formula	symmetry	case	theory	V/N [A^3/atom]	observed
marcasite FeTe2	Pnnm	at 3 GPa	PET-OMAD-S (machine-learned potential)	20	FeTe2 (Pnnm) at ambient pressure: volume = 21.44 Å³/atom (diffraction)
ε-TiO	-	under biaxial strain of -0.8% in the (10-10) plane	DFT-LDA	10	unstrained TiO (Fm-3m): volume = 9.89 Å³/atom (diffraction)